Computed values

Q: What does LDA give for MgTe (magnesium telluride) (space group F4̄3m)?
A: The V/N is 32 Å³ per atom.
In experiments on MgTe (P63mc), the volume is 32.42 Å³/atom (diffraction).

Task: estimate the PBEsol result for AgIn₂ (space group Fm3̄m).
Answer: V/N 24 Å³ per atom
Experimentally, AgIn2 (I4/mcm) has a volume of 22.17 Å³/atom (diffraction).

Task: estimate the optPBE-vdW result for Al₄BP₄Sb (space group R3m) (at a pressure of 3 GPa).
Answer: V/N 20 Å³ per atom

Task: estimate the r2SCAN result for BeZn₃S₄ (space group P4̄3m) (+1.6% uniaxial deformation along [001]).
Answer: V/N 18 Å³ per atom